Compound  Symmetry  Case  Theory  Result  experimental value
Co1 F4 Li1 Na1  Cmcm  -  PBE  formation energy per atom -2.33 eV/atom  -
Ag1 Ir1 P2 Se6  P$\bar{3}$1c  -  r2SCAN+rVV10  crystal density 6.00 g/cm³; E$_{coh}$ 3.61 eV/atom  -
cuprous sulfate  Fddd  -  r2SCAN  formation energy per atom -0.97 eV/atom  formation enthalpy -1.11 eV/atom (298.15 K)
ScTiGa2  Fm-3m  -  r2SCAN  calculated band gap 0.00 eV  -
Ga1 Ru1 U1  P$\bar{6}$2m  spin polarization neglected  r2SCAN  formation energy per atom -0.33 eV/atom  -
Cu1 I5 Te1 W3  P$\bar{1}$  -  r2SCAN  crystal density 7.02 g/cm³; energy relative to the most stable decomposition products 38 meV per atom; E$_{coh}$ 3.82 eV/atom  -
perovskite YTiO3  Pnma  -  r2SCAN+rVV10  net spin moment 0.20 μB/atom  saturation moment per atom 0.16 μB (orthorhombic GdFeO3-type perovskite, single crystal, magnetometry)
thallous oxide  R$\bar{3}$m  -  PBEsol  net spin moment 0.00 μB/atom  -